Computed values

Q: What does r²SCAN give for GaAl3N3As [No. 6] (uniaxially strained by +1.6% along [100])?
A: The lattice parameter along the a axis is 5.454 Å, the b-axis length is 3.314 Å, the lattice parameter c is 5.867 Å, the density is 4.190 g/cm^3, the mean nearest-neighbour distance is 1.971 Å and the shortest center-to-vertex distance in the N coordination polyhedron is 1.863 Å.

Q: What does HISS give for SrGeF6 [Fm-3m] (remark: without LO-TO splitting)?
A: The maximum zone-center phonon frequency (no LO-TO splitting) is 683 cm-1.

Q: What does rev-vdW-DF2 give for Au3Zn2 [No. 71] (remark: doubtful: it includes the strain energy of another functional's geometry)?
A: The formation energy from the elements is -0.17 eV atom⁻¹.

Task: estimate the AM05 result for Y2PdZnAl4 [No. 38] (remark: doubtful: it includes the strain energy of another functional's geometry).
Answer: formation energy from the elements -0.60 eV atom⁻¹

Q: What does RPA@r2SCAN give for V2NiSi2 [No. 71]?
A: The formation energy from the elements is -0.46 eV atom⁻¹.

Task: estimate the HSE12s result for SiW [P4/nmm].
Answer: atomic volume 13.9 Å3/atom

Q: What does r²SCAN give for Zr3MnO [Pm-3m] (-1% uniaxial strain along [110])?
A: The atomic volume is 17.5 Å3/atom.

Task: estimate the PET-OMAD-S (machine-learned potential) result for BaPtSnGe2 [No. 42].
Answer: atomic volume 22.9 Å3/atom

Q: What does GGA-PBEsol give for Mg2Zn2CdS2Te3 [Cm]?
A: The CBM effective mass is 0.14 m₀.

Q: What does r2SCAN+D4 give for BeAg2SiSe4 [I-4] (remark: doubtful)?
A: The hole effective mass mh* harmonically averaged over directions is 0.475 m₀.

Q: What does GGA-PBEsol give for Cd3S2Se [No. 36]?
A: The formation energy from the elements is -0.62 eV atom⁻¹.

Q: What does r²SCAN give for Ti6AuPd [Pm-3]?
A: The λ is 0.449 and the electronic mean free path at T = 300 K is 2.793 nm.

Q: What does rVV10 give for RaIn2Br6 [R3]?
A: The CBM effective mass is 0.93 m₀.

Task: estimate the optPBE-vdW result for platinum dioxide (PtO2) [No. 166].
Answer: calculated energy gap 1.22 eV
When PtO2 (P-3m1) is measured, the band gap is 1.8 eV (nanostructure, quoted from Jin et al.).

Task: estimate the LDA result for ZrPdSi2 [R-3m].
Answer: mean density of states in a window of roughly ±0.2 eV centred on EF 0.257 states/eV per atom and average Fermi velocity 5.112 10⁵ m/s

Q: What does r2SCAN+D3(BJ) give for Sn3S3Se2Te [No. 146]?
A: The formation energy from the elements is -0.43 eV atom⁻¹.

Q: What does AM05 give for Ti3Mo3Ge2Si [No. 189] (uniaxially strained by +2% along [0001])?
A: The atomic volume is 15.2 Å3/atom.

Task: estimate the r²SCAN result for monocalcium aluminate (CaAl2O4) [No. 63].
Answer: formation energy from the elements -3.24 eV atom⁻¹
Experimentally, CaAl2O4 (P21/c) has a formation enthalpy of -560 kcal/mol (298 K).

Q: What does BLYP give for Ca3InAsO3 [P63/mmc]?
A: The calculated energy gap is 0.00 eV.

Task: estimate the r²SCAN result for Ti6CSb2 [No. 189] (remark: doubtful).
Answer: ρph(300 K) in the ab plane 292.5 μΩ-cm, phonon-limited resistivity along the c axis at 300 K 118.5 μΩ-cm, λ 0.711 and electronic mean free path at T = 300 K 1.620 nm

Task: estimate the GGA-PBEsol result for GeTiO4 [No. 65].
Answer: atomic volume 9.9 Å3/atom

Task: estimate the GGA-PBEsol result for ordered GaP0.8Sb0.2 [No. 44] (remark: doubtful).
Answer: CBM effective mass 0.30 m₀

Task: estimate the TPSS result for MgZnO2 [P-6m2].
Answer: calculated Eg^dir 2.078 eV
Experimentally, MgZnO2 (alloy, P63mc) has a band gap of 4.5 eV (film).

Task: estimate the GGA-PBEsol result for Mo2Ti3Mn [R-3m].
Answer: softest optical mode frequency at q = 0 (negative if unstable) 35.51 cm-1